Computed values

| Formula | Space group | Theory | Atomic volume [A^3/atom] | measured |
|---|---|---|---|---|
| SrNiAsH2 | P-6m2 | DFT (r2SCAN) | 14 | - |
| ZrTi3H4 | Pmmm | DFT (r2SCAN) | 11 | - |
| ScTi2Os3 | P4/mmm | DFT (r2SCAN) | 15 | - |
| PbPdF8 | P-1 | r2SCAN+rVV10 | 13 | - |
| CaNiN | P-6m2 | DFT (r2SCAN) | 18 | CaNiN (P42/mmc): volume 14.98 Å³/atom (diffraction) |
| Hf2Nb5Ag | P4/mmm | DFT (r2SCAN) | 19 | - |
| La2CoFeO6 | C2/m | r2SCAN+U | 12 | - |
| Rb2NaSbCl6 | Fm-3m | r2SCAN+rVV10 | 30 | - |
| HfMoB4 | P6/mmm | DFT (r2SCAN) | 9 | - |
| K2LiCuTe2 | P-4m2 | r2SCAN+rVV10 | 28 | - |
| In5Sn3 | Pmma | DFT (r2SCAN) | 31 | - |
| La3Ge | Pm-3m | DFT (r2SCAN) | 29 | - |
| CsMo2SbO8 | Pcc2 | DFT (r2SCAN) | 17 | - |
| Li3NbO4 | I-42m | DFT (r2SCAN) | 11 | Li3NbO4 (C2/m): volume 9.39 Å³/atom (20 K, diffraction) |
| NaSrAs | Pnma | r2SCAN+rVV10 | 27 | NaSrAs (P-62m): volume 27.04 Å³/atom (diffraction) |
| LaAg2Si2 | I4/mmm | DFT (r2SCAN) | 20 | volume 19.63 Å³/atom (diffraction) |
| monoclinic PdSe2 | - | optB86b-vdW | 20 | PdSe2 (Pbca): volume 21.20 Å³/atom (diffraction) |
| ε-InSe | - | r2SCAN+rVV10 | 29 | - |
| K2Si3O7 | R-3m | DFT (r2SCAN) | 12 | - |
| TaVRu2 | Fm-3m | DFT (r2SCAN) | 15 | - |
| Y3H2S3 | I4/mmm | r2SCAN+rVV10 | 18 | - |
| SbBO3 | P2_1/c | DFT (r2SCAN) | 14 | - |
| Be(N3)Cl | P2_1/m | r2SCAN+rVV10 | 14 | - |
| Y2PdSi3 | P6/mmm | DFT (r2SCAN) | 19 | - |